Compound & Symmetry & System & Functional & Remark & Result & observed \\
\hline
La2WO6 & C2/m, monoclinic & - & PBEsol & doubtful & hole mass (harmonic mean over directions) 2.354 m_e & - \\
Nb3Si2 & P4/mbm, tetragonal & - & r²SCAN & - & volume 15.8 Å³ per atom & - \\
RhAgF6 & R-3, rhombohedral & - & SevenNet-0 (machine-learned potential) & doubtful: it relaxed to a cell whose proportions differ from the given one's by over 8% & volume 15.4 Å³ per atom & - \\
PbSb2O6 & P-31m, trigonal & -0.75% uniaxial deformation along [1-100] & PBEsol & - & static dielectric constant 16.1 & - \\
As2Se3 & C2/m & +1% uniaxial strain along [010] & vdW-DF2 & - & calculated band gap 0.59 eV & As2Se3 (P21/c): band gap 1.99 eV (an indirect gap, at 10 K, by electroabsorption, on a single crystal) \\
ZnTiF6 & Fm-3m & - & HSE06 & - & calculated smallest direct gap 6.747 eV & - \\
FeCo2Sn & P4/mmm, tetragonal & - & optPBE-vdW & - & density of states within about 0.2 eV of the Fermi level 0.814 states/eV per atom; mean Fermi velocity 2.610 10⁵ m/s; spin polarisation near the Fermi level -48.87 %; largest spin moment on one atom 2.830 μB & - \\
Cs3Na3Sb2 & P3m1 & - & SG4 & doubtful: the gap is so narrow that the bands may be inverted & mean electron effective mass 0.12 electron masses & - \\
Mg4GaSn5 & P4/mmm, tetragonal & +3% strain along [110], no Poisson relaxation & PBEsol & - & reflectance at 589 nm 77.08 %; refractive index at 589 nm 2.382; extinction coefficient at 589 nm 5.489; refractive index at 193 nm 0.205; extinction coefficient at 193 nm 1.925 & - \\
SrMgNi2Si2 & P-3m1, trigonal & - & PBEsol & - & calculated band gap 0.00 eV & - \\
TaTi2Mo3 & I4/mmm, tetragonal & - & PET-MAD-S 1.6 (machine-learned potential) & - & shear modulus (Hill average) 41.29 GPa; Young's modulus (Hill average) 114.5 GPa; elastic constant C11 223.6 GPa; elastic constant C12 148.7 GPa; elastic constant C13 133.6 GPa; elastic constant C33 236.2 GPa & - \\
FeCoSi & Pnma, orthorhombic & -1.2% (010) biaxial strain & HSE06 & - & calculated band gap 0.00 eV & - \\
TaCo2Ni & I-4m2, tetragonal & - & PBEsol & - & density of states within about 0.2 eV of the Fermi level 0.818 states/eV per atom; mean Fermi velocity 2.313 10⁵ m/s; spin polarisation near the Fermi level -45.86 %; largest spin moment on one atom 0.900 μB & - \\
Zn7HgSe7Te & P3m1, trigonal & - & HSE06 & - & calculated smallest direct gap 1.112 eV & - \\
ordered CdS0.5Te0.5 & P4/mmm, tetragonal & - & r²SCAN & - & density of states within about 0.2 eV of the Fermi level 0.159 states/eV per atom; mean Fermi velocity 4.787 10⁵ m/s & - \\
Ge2TeSe6 & P-31m, trigonal & - & LAK & doubtful: it includes the strain energy of another functional's geometry & formation energy 0.02 eV per atom & - \\
TiMnRhGe & F-43m & - & revPBE0 & - & volume 13.2 Å³ per atom & - \\
MgVBr6 & R-3, rhombohedral & -3% (0001) biaxial strain & PBEsol+DMFT & - & largest lasting moment of a d shell in the paramagnet 1.219 μB; largest instantaneous moment of a d shell 1.892 μB; mass enhancement of the quasiparticles 2.363 & - \\
RuCrCoGa & F-43m & - & r2SCAN-L & - & density of states within about 0.2 eV of the Fermi level 0.340 states/eV per atom; mean Fermi velocity 1.704 10⁵ m/s; spin polarisation near the Fermi level 67.36 %; largest spin moment on one atom 1.825 μB & - \\
PbSn5Te6 & C2/m, monoclinic & - & TM & doubtful: the cell isn't fully relaxed & volume 31.5 Å³ per atom & - \\
EuMnAlIn2 & P4/mmm, tetragonal & - & PBEsol+SOC & - & net magnetic moment 1.38 μB per atom & - \\
Ga2Al4P5As & P3m1 & - & B1WC & - & calculated band gap 2.07 eV & - \\
ordered Hg0.75Zn0.25Se & Amm2, orthorhombic & +1.5% (100) biaxial strain, out-of-plane dimension fixed & r²SCAN & - & mean distance to the nearest neighbour 2.596 Å; shortest distance from Hg to its first shell of neighbours 2.667 Å; longest distance from Hg to its first shell of neighbours 2.720 Å & - \\
CaCO3 & Pmmn, orthorhombic & lattice parameters set to SrCO3 values & PBEsol & - & calculated smallest direct gap 4.368 eV & - \\